DFT results

Within HSE06@PBE, a sheet of α-GeSe in Pnma (4 layers) is found to have an ionization potential of 4.81 eV. In experiments on GeSe (orthorhombic (GeS-type, Pnma)), the ionisation energy is 5.47 eV (photoemission).
Within DFT (PBEsol), ZrVNi4 in C2/m is found to have a shortest distance between two atoms of 2.430 Å.
Within DFT (PBEsol), the (100) surface of CoMnCTe in Pmn21 (7.4 Å film) is found to have a density of states within about 0.2 eV of the Fermi level of 0.774 states/eV per atom, a spin polarisation near the Fermi level of -17.75 % and a largest spin moment on one atom of 2.479 μB.
Within DFT (PBE), Al4PSbAs2 in Cm, monoclinic is found to have a volume of 24.4 Å³/atom.
AlInCu2O4(10-10) in P-3m1, trigonal (13.5 Å film) was studied in DFT (PBE), where its electron affinity equals 4.55 eV.
Within PET-OMat-S (machine-learned potential), Ti2Zr in P6/mmm, hexagonal is found to have a formation energy of 0.03 eV/atom.
NiPdGe2(100) in Pmn2_1, orthorhombic (7.0 Å film) was studied in DFT (r2SCAN), where its density of states within about 0.2 eV of the Fermi level equals 0.452 states/eV per atom.
Within PBE+D3(BJ), a 2D slab of Bi2Sb2Se3Te3 in Pm, monoclinic (1 layer) (remark: doubtful) is found to have an electron affinity of 4.73 eV.
Within HSE06@PBE, ordered CdS0.5Se0.5 in Pmn2_1, orthorhombic is found to have a computed smallest direct gap of 1.520 eV.
I replacing Te (I_Te) (next to 6 In) in GaIn2Te3 in P-3m1, trigonal (1 in 12) was studied in MACE-MPA-0 (machine-learned potential), where its substitution energy equals -0.10 eV.
P replacing Se (P_Se) (site 1 of 4) in WSSe in P3m1, trigonal (1 in 12) was studied in DFT (LDA), where its computed widest gap near the Fermi level equals 0.401 eV and its computed gap between filled and empty levels equals 0.000 eV. When WSSe (P3m1) is measured, the optical gap is 1.84 eV (film, 1 layer, photoluminescence band centre).
A 2D slab of ordered GaTe0.5Se0.5 was studied in DFT (PBE) (remark: doubtful), where its ionization potential equals 5.04 eV.
A (111) slab of ferrite (Fe) (9.0 Å film) was studied in WC, where its density of states within about 0.2 eV of the Fermi level equals 1.172 states/eV per atom, its spin polarisation near the Fermi level equals 6.11 % and its largest spin moment on one atom equals 2.804 μB.
Within DFT (PBE), NbGaO4(100) in I-4m2, tetragonal (7.6 Å film) (remark: doubtful: it includes the strain energy of another functional's geometry) is found to have a surface energy of 0.50 J/m2.
Within DFT (r2SCAN), La replacing Ba (La_Ba) in PtBaSi3 in I4mm, tetragonal (1 in 5) is found to have a density of states within about 0.4 eV of the Fermi level of 0.305 states/eV per atom.
Within HSE06@PBE, a sheet of BN in P-6m2 (5 layers) is found to have an electron affinity of 0.90 eV. Measurements on BN (cubic, F-43m) find an electron affinity of -0.3 eV.